Compound; Symmetry; System; Method; Remark; Result; experiment
VMoS2Se2; P-6m2; at 3 GPa; PBE+D3(BJ); -; "density of states within about 0.2 eV of the Fermi level 0.284 states/eV per atom; spin polarisation near the Fermi level -8.75 %; largest spin moment on one atom 0.724 μB"; -
Cr4HfVC4; C2/m; -; LDA; -; net magnetic moment 0.00 μB per atom; -
ordered Ge₀.₂₅Si₀.₇₅O₂; C2; under biaxial strain of -0.75% in the (001) plane; rigid-ion Morse (force field); -; "energy relative to the unstrained cell 0.211 meV/atom; mean in-plane stress, positive in tension -0.327 GPa"; -
SrPbP; P6̄m2; -; PBE; -; formation energy -0.44 eV per atom; -
ordered Sn₀.₂₅Ge₀.₂₅Si₀.₅O₂; Cmm2; under biaxial strain of -1% in the (001) plane; optB86b-vdW; -; hole mass (harmonic mean over directions) 1.364 m_e; -
GaBAsSb; R3m; -; PBE; without LO-TO splitting; highest zone-center phonon frequency 695 cm⁻¹; -
hexagonal BN; -; +1% axial strain in the [0001] direction; r²SCAN+rVV10; -; mean electron effective mass 0.55 electron masses; -
GeSi2; P-3m1; +3.6% biaxial strain in the (0001) plane; PBEsol; -; "lattice constant a 4.034 Å; lattice constant c 9.391 Å; density 3.232 g/cm³; mean distance to the nearest neighbour 2.384 Å; shortest distance from Si to its first shell of neighbours 2.352 Å; longest distance from Si to its first shell of neighbours 2.448 Å"; -
TaWSSe3; P3m1; -; PBE+D3(BJ); -; formation energy -0.74 eV per atom; -
ordered Mg₀.₂Zn₀.₈O; I4̄; under biaxial strain of -2% in the (001) plane; PBEsol; -; volume 11.7 Å³ per atom; -
CuInO₂; P4mm; 2 GPa; PBE; -; "lattice constant a 3.972 Å; lattice constant c 3.173 Å; density 6.979 g/cm³; mean distance to the nearest neighbour 2.070 Å; shortest distance from O to its first shell of neighbours 1.997 Å; change in volume -4.847 %"; -
ordered In₀.₅Al₀.₅N; P3m1; uniaxial ε_[0001] = +1.5%, ε⊥ = 0; HSE06@PBE; -; theoretical smallest direct gap 1.935 eV; In0.5Al0.5N (alloy, wurtzite, P63mc): optical gap = 2.56 eV (film, sputtered on sapphire, degenerate n-type 10^20-10^21 cm-3, Burstein-Moss shifted)
hcp Mg; -; -; EAM (force field); -; volume 23.1 Å³ per atom; volume = 23.79 Å³/atom (diffraction)
Ba₃ZrTi₂O₉; Pmm2; +1% axial strain in the [001] direction; PBEsol; -; theoretical smallest direct gap 2.541 eV; -
YTaIBr₇; P1; -; SevenNet-l3i5+D3(BJ) (machine-learned potential); -; bulk modulus 12 GPa; -
Mg₇Ti; P6̄m2; -; PBE; -; volume 21.9 Å³ per atom; -